Ti6CoAg in I4/mmm
functional: DFT (PBEsol)
remark: without LO-TO splitting
top zone-centre optical mode: 297 cm⁻¹

BeCd3S2Se2 in R3m, #160
functional: DFT (PBEsol)
elastic tensor component C13: 44.41 GPa
elastic tensor component C33: 117.4 GPa
elastic tensor component C44: 15.87 GPa
Poisson's ratio (Voigt–Reuss–Hill average): 0.359
polycrystalline longitudinal elastic wave velocity vl: 4.128 km/s
polycrystalline transverse sound velocity: 1.934 km/s

Ga2In2As3Sb in P3m1, #156
functional: rSCAN
atomic volume: 27 Å³ per atom

W3Se2Te4 in P-6m2, #187, +2% biaxial strain parallel to (0001)
functional: r²SCAN+rVV10
atomic volume: 26 Å³ per atom

VMo2 in I4/mmm, #139
functional: WC
remark: doubtful: it includes the strain energy of another functional's geometry
formation enthalpy: -0.1 eV/atom

LaSc3Co4Ge2Si2 in I4mm, #107, -3% biaxial strain parallel to (001)
functional: DFT (r2SCAN)
lattice parameter a: 5.286 Å
unit-cell edge length c: 14.24 Å
volumetric mass density: 5.935 g/cm3
avg. NN distance rNN: 2.450 Å
minimum first-shell coordination distance d_min of Si: 2.265 Å
longest Si bond length in the first coordination shell: 2.273 Å

In3GaN3Sb in P3m1, #156, lattice fixed to that of In3AlN3Sb
functional: DFT-LDA
near-Fermi-level density of states (DOS, window half-width ≈ 0.2 eV): 0.213 states/eV per atom

NbV3CN3 in P3m1
functional: PET-OMat-S (machine-learned potential)
atomic volume: 9 Å³ per atom

Fe2CdSi in P4/mmm
functional: r²SCAN+SOC
near-Fermi-level density of states (DOS, window half-width ≈ 0.2 eV): 0.738 states/eV per atom
max. atomic spin moment ms: 2.050 μ_B
magnitude of the largest atomic orbital magnetic moment: 0.055 μ_B

BiTaO4 in Cmc21
functional: SevenNet-l3i5 (machine-learned potential)
atomic volume: 15 Å³ per atom
experimental value: BiTaO4 (Pnna): volume = 13.72 Å³/atom (diffraction)

MgZr3Ir2NiZn2 in Amm2, #38
functional: hybrid DFT (HSE06)
atomic volume: 17 Å³ per atom

fluorite-type PtSn2 in Fm-3m
functional: r²SCAN+SOC
atomic volume: 23 Å³ per atom
experimental value: volume = 22.25 Å³/atom (diffraction)